Crystal & Space group & System & observed & Theory & Remark & Ionization potential [eV] \\
\hline
chalcopyrite copper indium selenide(110) & I-42d & 8.2 Å thick & CuInSe2 (I-42d): ionisation energy = 5.65 eV (single crystal, (011) face, photoelectron spectroscopy) & GGA-PBEsol & - & 5.1 \\
AlInCdO4(11-20) & R3m & 8.4 Å thick & - & GGA-PBEsol & - & 5.8 \\
orthorhombic Bi2Se3 & Pnma & (001) surface, 5.7 Å film & - & vdW-DF2 & - & 5.4 \\
CdMgCl4 & C2/m & 2D sheet, layer number N = 1 & - & r2SCAN+rVV10 & - & 8.3 \\
baddeleyite-type titanium(IV) oxide(001) & P21/c & 10.0 Å thick & TiO2 (P42/mnm): ionisation energy = 7.36 eV (single crystal, (001) face, photoelectron spectroscopy) & GGA-PBE & - & 7.6 \\
ZnCdTe2(11-20) & P3m1 & 6.7 Å thick & - & HSE & - & 6.0 \\
VCa2N3(001) & C2/c & 17.2 Å thick & - & GGA-PBE & - & 4.5 \\
In2TeSe & P3m1 & 2D sheet, layer count 2 & - & rev-vdW-DF2 & - & 5.4 \\
RbGeCl3 & P21/m & (100) surface, 21.9 Å film & - & GGA-PBEsol & - & 5.8 \\
magnesium monoxide(110) & Fm-3m & 4.5 Å thick & MgO (Fm-3m): ionisation energy = 6.7 eV (MIES) & GGA-PBE & - & 4.5 \\
rutile-type zirconium(IV) oxide(100) & - & 9.8 Å thick & - & HSE06@PBE & - & 8.8 \\
InScYN3 & - & slab cut parallel to the (010) plane, around 7 Å in thickness, indices relative to the ordered structure's axes, outermost Y exchanged for Bi & - & HSEsol & - & 4.2 \\
BiSbS3 & R3m & 2D sheet, layer count 3 & - & PBE+D3(BJ) & doubtful & 5.7 \\
Pb3Se2Te & I4/mmm & (110) surface, 12.5 Å film & - & GGA-PBE & - & 4.3 \\
Cd2PCl & P3m1 & (11-20) surface, 4.3 Å film & - & GGA-PBE & - & 5.5 \\
zinc-blende tin monocarbide(110) & - & 9.0 Å film with H-terminated surfaces & - & DFT-LDA & - & 4.7 \\
stannous sulfide(010) & Pnma & 4.0 Å thick & SnS (Pnma): ionisation energy = 4.71 eV (single crystal, 300 K, XPS) & HSE & - & 5.5 \\
dithallium oxide & R-3m & 2D sheet, layer count 4 & - & r2SCAN+rVV10 & - & 4.9 \\
ditantalum pentoxide(010) & Cmmm & 19.5 Å thick & - & HSE06@PBE & - & 6.8 \\
diarsenic tritelluride & C2/m & 2D sheet, layer count 3 & - & HSE06@PBE & - & 5.0 \\
Ga2PAs & P3m1 & (11-20) surface, 3.9 Å film & - & GGA-PBE & - & 5.6 \\
PtCs2C2(11-20) & P-3m1 & 11.2 Å thick & - & HSE06@PBE & - & 2.7 \\
magnesium indium selenide & R-3m & 2D sheet, layer count 2 & - & vdW-DF-cx & - & 5.3 \\
bismuth oxysulphide(100) & I4/mmm & 3.8 Å thick & - & GGA-PBEsol & - & 5.0 \\
Al4As3Sb(010) & Cm & 10.3 Å thick & - & DFT-LDA & - & 5.3 \\
trigermanium tetranitride & - & slab cut parallel to the (0001) plane, ca. 8 Å thick & - & r²SCAN & - & 6.2 \\
Ga2InSbAs2(11-20) & P3m1 & 4.3 Å thick & - & HSE & - & 5.5 \\
AlInAsSb(110) & P2221 & 13.1 Å thick & - & GGA-PBE & - & 4.9 \\
AlIn2As2Sb(11-20) & P3m1 & 4.3 Å thick & - & HSE & - & 5.6 \\
GaAl3O6 & R-3 & (11-20) surface, 9.8 Å film & - & WC & - & 7.8 \\
A-type Lu2O3 & P-3m1 & (0001) surface, 11.4 Å film & - & GGA-PBEsol & - & 6.5 \\
CdMgTe2(11-20) & R3m & 9.2 Å thick & - & HSE06@PBE & - & 6.0 \\